orthorhombic In1 O3 V1 (#62), on the lattice of InCrO3 by DFT (PBE) → net magnetization 0.4 Bohr magnetons per atom
orthorhombic Fe2 O5 Y2 (#55) by PBE+U → net magnetization 0.0 Bohr magnetons per atom
cubic Fe1 Ni1 (#221) by DFT (r2SCAN) → net magnetization 1.9 Bohr magnetons per atom; vs experiment: Fe1 Ni1 (alloy, Fm-3m): saturation moment per atom = 1.64 μB (magnetic induction)
rhombohedral Cs1 F6 Tl2 V1 (#148) by DFT (r2SCAN) → net magnetization 0.0 Bohr magnetons per atom
NiAs-type chromium antimonide (#194), +2.4% biaxial strain in the (10-10) plane by SCAN → net magnetization 1.5 Bohr magnetons per atom
tetragonal Co3 Fe2 Ni3 (#115), -2.4% biaxial strain in the (001) plane, other dimensions held by DFT (PBEsol) → net magnetization 1.5 Bohr magnetons per atom
manganese iodide, sheet, on the lattice of MgI2 by DFT (PBEsol) → net magnetization 1.7 Bohr magnetons per atom
CdNiCl4 (C2/m), -2.4% uniaxial strain along [010] by PBE0 → net magnetization 0.3 Bohr magnetons per atom
orthorhombic I1 K2 Mn1 P1 (#46), spins alternating (110) planes by hybrid DFT (HSE06) → net magnetization 0.0 Bohr magnetons per atom
HfNbVMoO8 (Pmmm) by hybrid DFT (HSE06) → net magnetization 0.3 Bohr magnetons per atom
Co3Pd (P-6m2) by DFT (r2SCAN) → net magnetization 1.5 Bohr magnetons per atom
Mn2Mo2O7 (Fdd2) by DFT (r2SCAN) → net magnetization 0.7 Bohr magnetons per atom
VMgAs (Fmm2) by DFT (PBE) → net magnetization 0.3 Bohr magnetons per atom
trigonal Mo2 S8 V1 W1 (#156), +1% uniaxial strain along [11-20] by PBE+D3(BJ) → net magnetization 0.1 Bohr magnetons per atom
Ba2FeNbO6 (P4/mmm), -3% biaxial strain in the (001) plane by DFT (PBE) → net magnetization 0.4 Bohr magnetons per atom
tetragonal Mn3 Se2 (#99), +6.75% shear strain between [100] and [001] by WC → net magnetization 1.5 Bohr magnetons per atom
RhCo (R-3m), +2% uniaxial strain along [11-20] by vdW-DF-cx → net magnetization 1.1 Bohr magnetons per atom
Ruddlesden-Popper Sr₃Fe₂O₆ (#139), +2.4% biaxial strain in the (110) plane, other dimensions held by DFT (PBE) → net magnetization 0.8 Bohr magnetons per atom
Ni3SiO5 (P4/nmm) by PBE+U → net magnetization 0.0 Bohr magnetons per atom
trigonal Hf1 S5 Se5 V4 (#156) by vdW-DF-cx → net magnetization 0.2 Bohr magnetons per atom
tetragonal Co1 Fe2 O6 Sr3 (#123) by DFT (PBE) → net magnetization 0.7 Bohr magnetons per atom
CrF2 (P21/c), +2.4% biaxial strain in the (100) plane, other dimensions held by PBE+D3(BJ) → net magnetization 1.3 Bohr magnetons per atom
SrMn2BiO6 (I4mm), spins alternating (101) planes by DFT (r2SCAN) → net magnetization 0.1 Bohr magnetons per atom
NaLiV4O8 (P-1) by DFT (r2SCAN) → net magnetization 0.4 Bohr magnetons per atom